First-principles data

DFT (LDA) gives substitutional niobium on the scandium site in Heusler InNi2Sc (25% Nb doping) a density of electronic states g(E) within roughly 0.4 eV on either side of the Fermi level of 0.660 states/eV per atom.
r2SCAN+SOC gives RhHfAs (Pnma, #62) (remark: doubtful: it includes the strain energy of another functional's geometry) a formation enthalpy of -1.06 eV/atom.
hybrid DFT (HSE06) predicts that Ag2CuAu9 (Cmmm, #65) has a theoretical bandgap energy of 0.00 eV.
HISS gives Ni7GdO12 (Im-3, #204) a density of electronic states g(E) within roughly 0.4 eV on either side of the Fermi level of 0.105 states/eV per atom, a spin polarization near E_F of 100 % and a highest spin magnetic moment among all atomic sites of 6.982 Bohr magnetons.
DFT-PBEsol gives K2SbBr5 (C2, #5) a lowest zone-center optical phonon frequency (negative if imaginary) of 11.24 cm-1.
Experimentally, MgTa2O6 (P42/mnm) has an optical gap of 4.28 eV (at an unstated temperature, from the absorption edge in transmission, on a single crystal). DFT-PBEsol gives magnesium tantalate (MgTa2O6) (C2/m, #12) a theoretical bandgap energy of 4.36 eV.
HSE03 gives substitutional lutetium on the tantalum site (site 2 of 2) in 4H(b)-tantalum diselenide (1 out of 12) a density of electronic states g(E) within roughly 0.4 eV on either side of the Fermi level of 0.455 states/eV per atom.
MS-PBEl predicts that ScY2N3 (Immm, #71) has a harmonic average of the effective mass of holes over crystal directions of 0.376 mₑ.
MACE-MPA-0 (machine-learned potential) gives a neutral Al vacancy in Gd3AlO6 (Cmc21) (40-atom cell, from the pure elements) a formation energy E_f of 9.58 eV.
mBEEF gives a neutral uranium-site vacancy in Sn3U (P4/mmm, #123) (32-atom supercell, U-rich conditions) (remark: doubtful: it includes the strain energy of another functional's geometry) a formation energy E_f of 0.27 eV.
DFT (LDA) gives a neutral nickel-site vacancy in CuNiSr2Sb2 (P-6m2, #187) (supercell of 24 atoms) (remark: doubtful) a density of electronic states g(E) within roughly 0.4 eV on either side of the Fermi level of 0.449 states/eV per atom.
WC predicts that a (100)-oriented SnGaIr2Ba surface (P4/nmm, #129) (4.4 Å thick) (remark: doubtful: it includes the strain energy of another functional's geometry) has a surface energy γ of 0.93 J m⁻².
DFT (r2SCAN) predicts that Cr substituting for Mn in H2MnP2O7 (C2/c) (1 in 4) has a net spin magnetic moment per cell of 19 Bohr magnetons and a highest spin magnetic moment among all atomic sites of 4.369 Bohr magnetons.
HSE12 gives a (001)-oriented slab of NiMoB2 (~13 Å thick, indexed on the ordered crystal's axes, outermost Ni replaced by Co) (remark: doubtful) a work function Φ of 4.06 eV.
In the lab, Fe3Ge (Pm-3m) shows an ordered moment of 2.2 μB (for Fe, by magnetisation measurements). DFT-PBEsol predicts that Fe3Ge (Pm-3m) has a C44 of 118.4 GPa, a highest spin magnetic moment among all atomic sites of 2.103 Bohr magnetons, a Poisson's ratio (Hill) of 0.342, a v_L (polycrystal) of 6.015 km s⁻¹, an isotropic aggregate V_S of 2.945 km s⁻¹ and a Debye temperature (elastic) of 434.5 K.
hybrid DFT (HSE06) gives the (001) facet of silver sulfite (Ag2SO3) (P2_1/c, #14) (14.1 Å thick) a surface energy γ of 0.21 J m⁻².
DFT-PBEsol gives a neutral aluminum-on-titanium antisite in Al2Ti (Pmmn, #59) (supercell of 24 atoms) a density of electronic states g(E) within roughly 0.4 eV on either side of the Fermi level of 0.661 states/eV per atom.
DFT (r2SCAN) gives Au3Mg5 (P6_3/mcm, #193) a unit-cell edge length a of 7.931 Å and a unit cell dimension c of 5.637 Å.
DFT (r2SCAN) gives substitutional niobium on the titanium site (8-fold site) in Ti3Cs4S14 (C2/c, #15) (1 out of 6) a unit-cell edge length a of 21.64 Å, a lattice parameter b of 8.542 Å, a unit cell dimension c of 13.98 Å, an average distance from the dopant site to its 8 nearest neighbors of 2.566 Å and a per-atom volume change ΔV/V_0 of 0.258 %.
DFT (r2SCAN) predicts that the (001) facet of vanadium (V) (Fd-3m, #227) (4.6 Å thick) has an average nearest-neighbour interatomic distance of 2.264 Å, an extent of the slab's atomic coordinates along the surface normal of 3.271 Å and a minimum atomic pair distance r_min of 2.021 Å.
DFT-PBEsol gives a (010)-oriented slab of La2OS2 (thickness ≈ 8 Å, indices referred to the ordered cell) a unit-cell edge length a of 4.066 Å, a lattice parameter b of 7.156 Å, an average nearest-neighbour interatomic distance of 2.520 Å and a thickness between the outermost atoms of 6.029 Å.
DFT (r2SCAN) gives substitutional germanium on the carbon site (site 2 of 3) in GaSi3C3N (Pm, #6) (1 out of 12) a unit-cell edge length a of 5.163 Å, a lattice parameter b of 3.149 Å, a unit cell dimension c of 5.436 Å, an average distance from the dopant site to its 4 nearest neighbors of 2.200 Å and a per-atom volume change ΔV/V_0 of 5.068 %.
DFT (r2SCAN) predicts that substitutional aluminum on the vanadium site in wolframite-type indium vanadate (1 out of 4) has a theoretical largest gap near E_F of 1.486 eV and a theoretical HOMO-LUMO energy gap ΔE_HL of 0.308 eV.
hybrid DFT (HSE06) predicts that the (11-20) surface of Cd5SSe3Te (R3m) (6.5 Å film) has a valence band maximum below the vacuum level of 6.08 eV.
r2SCAN+rVV10 predicts that substitutional iron on the nickel site (site 1 of 2) in Cu3Ni2Co2 (R3m, #160) (12.5% Fe doping) has a density of electronic states g(E) within roughly 0.4 eV on either side of the Fermi level of 0.690 states/eV per atom, a spin polarization near E_F of -55.80 %, a net spin magnetic moment per cell of 21.56 Bohr magnetons and a highest spin magnetic moment among all atomic sites of 3.192 Bohr magnetons.
r2SCAN+D3(BJ) predicts that a 2D sheet of Sn4VSe10 (C2/m, #12) (1 ML) has an energy of cleavage of 0.32 J m⁻².
DFT-PBEsol gives substitutional sulfur on the tellurium site (next to 3 La, 1 Sc and 2 Y) in ScY2La3Te6 (P-1, #2) (1 out of 18) a substitutional energy of -1.30 eV.
r2SCAN+rVV10 gives substitutional boron on the zinc site in perovskite zinc metagermanate (Pnma, #62) (1 out of 8) a substitutional energy of 1.42 eV.
EV93 gives CoRh4 (I4/m, #87) a theoretical bandgap energy of 0.00 eV.
hybrid DFT (HSE06) predicts that a (100)-oriented WSi2C3 surface (I-4m2, #119) (4.7 Å thick) has a theoretical bandgap energy of 0.37 eV.
r2SCAN-L gives a neutral Sc vacancy (next to 2 C and 1 N) in Sc4CNSe2 (P2/m) (32-atom cell, from the pure elements) (remark: doubtful: it includes the strain energy of another functional's geometry) a formation energy E_f of 3.83 eV.
DFT-PBEsol predicts that a (010)-oriented Co3RbO6 surface (C2/m, #12) (4.2 Å thick) has a work function Φ of 5.32 eV.